1. K2AgBiI6 (potassium silver bismuth iodide) (space group Fm-3m): DFT-PBEsol volume per atom 41.9 Å^3/atom
2. GeSiO4 (space group Cmmm), -1% biaxial strain in the (001) plane: rigid-ion Morse (force field) volume per atom 8.8 Å^3/atom
3. Ge1 Si3 (space group Cm), +1% uniaxial strain along [001]: Tersoff (force field) volume per atom 22.8 Å^3/atom
4. Ba2Mn3Pd7O14 (barium manganese palladium oxide) (space group C2/m): PBE+U volume per atom 14.0 Å^3/atom
5. GeSiC2 (space group P-6m2): MACE-MPA-0+D3(BJ) (machine-learned potential) (remark: doubtful: it relaxed to a cell whose proportions differ from the given one's by over 8%) volume per atom 15.4 Å^3/atom
6. intermetallic CuAl (space group Pm-3m): DFT-r2SCAN volume per atom 12.9 Å^3/atom [measured: CuAl (C2/m): volume 14.03 Å³/atom (diffraction)]
7. YMnBi2 (space group I4/mmm), +1.5% biaxial strain in the (100) plane: MACE-MPA-0 (machine-learned potential) volume per atom 26.2 Å^3/atom
8. MgZn4O5 (magnesium zinc oxide) (space group P3m1), +2% uniaxial strain along [1-100]: rigid-ion Morse (force field) volume per atom 11.7 Å^3/atom